Simulation summary

compound	space group	case	theory	remark	highest optical phonon frequency at Γ [cm^-1]	experiment
intermetallic Ti5In	P-62m	+1% biaxial strain in the (0001) plane	r2SCAN meta-GGA	without LO-TO splitting	250	-
intermetallic CaPtAu2	P4/mmm	-	MACE-MPA-0 (machine-learned potential)	without LO-TO splitting	220	-
calcium osmium oxide Ca2OsO6	P-3	-	r2SCAN+D3(BJ)	without LO-TO splitting	826	-
Ba2CdO3	C2/c	-	r2SCAN meta-GGA	without LO-TO splitting	567	-
titanium vanadium carbide Ti2V3C4	C2/m	at 4 GPa	DFT (PBEsol)	without LO-TO splitting	762	-
MgLa2GeO6	C2/m	-	r2SCAN meta-GGA	without LO-TO splitting	725	-
intermetallic Ru2Ni3Ag	P4/mmm	-	DFT (PBEsol)	without LO-TO splitting	262	-
3R-MoS2	R3m	-1% uniaxial strain along [1-100]	DFT-LDA	without LO-TO splitting	473	unstrained MoS2 (P63/mmc): highest zone-centre phonon 470 cm⁻¹ (300 K, infrared reflectivity)
zinc chromium fluoride ZnCrF6	R-3	-	HISS	without LO-TO splitting	695	-
BaCaAuAs	F-43m	-	DFT (PBEsol)	without LO-TO splitting	138	-
BeCdO2	I-42d	at 3 GPa	PBEsol+D3(BJ)-ATM	without LO-TO splitting	741	-
tantalum oxide Ta2O5	Cmmm	+2% biaxial strain in the (001) plane	DFT (PBEsol)	without LO-TO splitting	769	-
CeSH	P6_3/mmc	-	PET-OMat-S (machine-learned potential)	without LO-TO splitting	1082	-
intermetallic Nb5Ag	Cmmm	+3% uniaxial strain along [100], other dimensions held	HSE06 hybrid DFT	without LO-TO splitting	236	-
Cs4Li4PoTe3	I4mm	-	DFT (PBEsol)	without LO-TO splitting	306	-
FrLi3S2	P-3m1	+2% biaxial strain in the (10-10) plane, other dimensions held	DFT (PBEsol)	without LO-TO splitting	652	-
Cu2GeSe2Te	Imm2	-	PET-MAD-S 1.6 (machine-learned potential)	without LO-TO splitting	254	-
MoSi5C6	P3m1	-	PET-OMAD-S (machine-learned potential)	without LO-TO splitting	877	-
Mg2HgZn2Se5	R3m	+2% uniaxial strain along [11-20]	DFT (PBEsol)	without LO-TO splitting	316	-
Ga8TeSe7	P3m1	+0.75% uniaxial strain along [11-20]	r2SCAN+D3(BJ)	without LO-TO splitting	306	-
ScTlGeCl6	P312	-	DFT (PBEsol)	without LO-TO splitting	291	-
intermetallic MoRu2Ni2	I4mm	+3% shear strain between [001] and [110]	PET-OMat-S (machine-learned potential)	without LO-TO splitting	244	-
ordered Ga0.6Al0.4As0.8Sb0.2	R3m	on the lattice of Ga3Al2P4Sb	PET-OMAD-S (machine-learned potential)	without LO-TO splitting	399	-
Pb3SnS2Se2	Cmmm	-	r2SCAN meta-GGA	without LO-TO splitting	216	-
SrGeF6	Fm-3m	-	DFT (PBEsol)	without LO-TO splitting	635	-
intermetallic Zr6WPt	I4/mmm	-1.6% uniaxial strain along [110]	r2SCAN meta-GGA	without LO-TO splitting	202	-
Ga2Al2As3Sb	Cmm2	-	DFT (PBEsol)	without LO-TO splitting	357	-
aluminum telluride AlTe	Fm-3m	on the lattice of GaTe	r2SCAN meta-GGA	without LO-TO splitting	118	-
MoGeO2	R-3m	-3% uniaxial strain along [11-20], other dimensions held	r2SCAN meta-GGA	without LO-TO splitting	596	-
ordered Mg0.5Hg0.5Se0.5Te0.5	P3m1	-	DFT (PBEsol)	without LO-TO splitting	279	-
intermetallic Ag2Ni3Sn2	R-3m	-	MACE-MPA-0 (machine-learned potential)	without LO-TO splitting	211	-
CuNO3	R-3c	-	r2SCAN meta-GGA	without LO-TO splitting	1275	-